First-principles data

orthorhombic Ti₃Cu₅ (Cmmm, no. 65) was studied in MACE-MPA-0 (machine-learned potential) (remark: without LO-TO splitting), where its highest-frequency Γ mode without LO–TO splitting equals 242 1/cm.
cubic ZrRuMnAl (F4̄3m, no. 216) was studied in DFT (PBEsol) (remark: without LO-TO splitting), where its highest-frequency Γ mode without LO–TO splitting equals 299 1/cm.
orthorhombic KAu₂As (Cmcm, no. 63) was studied in PET-MAD-S 1.6+D3(BJ) (machine-learned potential) (remark: without LO-TO splitting), where its highest-frequency Γ mode without LO–TO splitting equals 280 1/cm.
cubic YGa₃ (Pm3̄m, no. 221) (-3% biaxial strain in the (001) plane) was studied in DFT (PBEsol) (remark: without LO-TO splitting), where its highest-frequency Γ mode without LO–TO splitting equals 234 1/cm.
Within MACE-MPA-0 (machine-learned potential), Zr4LiC2Bi (P-6m2) (remark: without LO-TO splitting) is found to have a highest-frequency Γ mode without LO–TO splitting of 437 1/cm.
ReRu2Sb (I4/mmm) was studied in DFT (PBEsol) (remark: without LO-TO splitting), where its highest-frequency Γ mode without LO–TO splitting equals 247 1/cm.
Within DFT (PBEsol), tetragonal LaNiBi₂ (P4/nmm, no. 129) (remark: without LO-TO splitting) is found to have a highest-frequency Γ mode without LO–TO splitting of 162 1/cm.
Within SevenNet-0 (machine-learned potential), monoclinic AuSn₄P₂ (C2/m, no. 12) (remark: without LO-TO splitting) is found to have a highest-frequency Γ mode without LO–TO splitting of 278 1/cm.
Within DFT (PBEsol), tetragonal Na₂BaSiSe₄ (I4̄2m, no. 121) (remark: without LO-TO splitting) is found to have a highest-frequency Γ mode without LO–TO splitting of 403 1/cm.
Within r2SCAN+rVV10, triclinic MnC₁₈N₅H₁₆O₄ (P1̄, no. 2) (remark: without LO-TO splitting) is found to have a highest-frequency Γ mode without LO–TO splitting of 3201 1/cm.
orthorhombic TaVGe (Imma, no. 74) was studied in DFT (PBEsol) (remark: without LO-TO splitting), where its highest-frequency Γ mode without LO–TO splitting equals 420 1/cm.
tetragonal RhPdNi₂Ge₂ (P4mm, no. 99) was studied in MACE-MPA-0 (machine-learned potential) (remark: without LO-TO splitting), where its highest-frequency Γ mode without LO–TO splitting equals 269 1/cm.
Within PET-OMAD-S (machine-learned potential), Zr3GeAs (Cmcm) (remark: without LO-TO splitting) is found to have a highest-frequency Γ mode without LO–TO splitting of 341 1/cm.
Within PET-OMat-S (machine-learned potential), tetragonal Hf₅MnRh₄ (P4/mmm, no. 123) (remark: without LO-TO splitting) is found to have a highest-frequency Γ mode without LO–TO splitting of 233 1/cm.
monoclinic Na₂HgSiS₃Se (Cm, no. 8) was studied in DFT (PBEsol) (remark: without LO-TO splitting), where its highest-frequency Γ mode without LO–TO splitting equals 534 1/cm.
orthorhombic BaYLiTe₃ (Cmcm, no. 63) was studied in DFT (PBEsol) (remark: without LO-TO splitting), where its highest-frequency Γ mode without LO–TO splitting equals 349 1/cm.
monoclinic methyl cyanide (C₂H₃N) (P2₁/c, no. 14) (at 6 GPa) was studied in HSE06+D3(BJ) (remark: without LO-TO splitting), where its highest-frequency Γ mode without LO–TO splitting equals 3206 1/cm. In experiments on C2H3N (P21/c) at ambient pressure, the highest zone-centre phonon is 3000 cm⁻¹ (81 K, infrared transmission).
Within PET-OMAD-S+D3(BJ) (machine-learned potential), monoclinic C₂₈H₁₆S₂ (P2₁/c, no. 14) (at 4.5 GPa) (remark: without LO-TO splitting) is found to have a highest-frequency Γ mode without LO–TO splitting of 3189 1/cm.
tetragonal NbAl₄ (I4/m, no. 87) was studied in PET-MAD-S 1.6 (machine-learned potential) (remark: without LO-TO splitting), where its highest-frequency Γ mode without LO–TO splitting equals 327 1/cm.
Within hybrid DFT (HSE06), hexagonal Ru₆BSi₂ (P6̄2m, no. 189) (remark: without LO-TO splitting) is found to have a highest-frequency Γ mode without LO–TO splitting of 628 1/cm.
Au2HgSiSe3Te (Cm) was studied in PET-MAD-S 1.6 (machine-learned potential) (remark: doubtful: it relaxed to a cell whose proportions differ from the given one's by over 8%; without LO-TO splitting), where its highest-frequency Γ mode without LO–TO splitting equals 416 1/cm.
Within DFT (PBEsol), orthorhombic MoAu₅ (Cmmm, no. 65) (remark: not the ground state; without LO-TO splitting) is found to have a highest-frequency Γ mode without LO–TO splitting of 169 1/cm.
Within MACE-MPA-0 (machine-learned potential), tetragonal PdZn₈ (I4/mmm, no. 139) (remark: without LO-TO splitting) is found to have a highest-frequency Γ mode without LO–TO splitting of 150 1/cm.
monoclinic Hf₂S₂SeTe (P2₁/m, no. 11) was studied in PET-OMat-S (machine-learned potential) (remark: doubtful: it relaxed to a cell whose proportions differ from the given one's by over 8%; without LO-TO splitting), where its highest-frequency Γ mode without LO–TO splitting equals 301 1/cm.
Within SevenNet-0 (machine-learned potential), rhombohedral Mg₃HgS₂Se₂ (R3m, no. 160) (remark: without LO-TO splitting) is found to have a highest-frequency Γ mode without LO–TO splitting of 338 1/cm.
hexagonal LaCdPb (P6₃mc, no. 186) was studied in hybrid DFT (HSE06) (remark: doubtful; without LO-TO splitting), where its highest-frequency Γ mode without LO–TO splitting equals 135 1/cm.
Within PET-OMat-S (machine-learned potential), hexagonal Cr₃GaC₂ (P6₃/mmc, no. 194) (remark: without LO-TO splitting) is found to have a highest-frequency Γ mode without LO–TO splitting of 674 1/cm.
cubic Cr₇Sn (Pm3̄, no. 200) was studied in DFT (LDA) (remark: without LO-TO splitting), where its highest-frequency Γ mode without LO–TO splitting equals 305 1/cm.
tetragonal Cd₂B₂SiO₇ (P4̄2₁m, no. 113) was studied in SevenNet-0 (machine-learned potential) (remark: without LO-TO splitting), where its highest-frequency Γ mode without LO–TO splitting equals 1088 1/cm.
monoclinic InAlNSb (P2₁/m, no. 11) was studied in DFT (PBEsol) (remark: without LO-TO splitting), where its highest-frequency Γ mode without LO–TO splitting equals 654 1/cm.
trigonal CaPb₂S₃ (P3̄m1, no. 164) was studied in DFT (LDA) (remark: without LO-TO splitting), where its highest-frequency Γ mode without LO–TO splitting equals 268 1/cm.
Within MACE-MPA-0 (machine-learned potential), trigonal Sr₃Sc₂HfO₉ (P3̄m1, no. 164) (remark: without LO-TO splitting) is found to have a highest-frequency Γ mode without LO–TO splitting of 724 1/cm.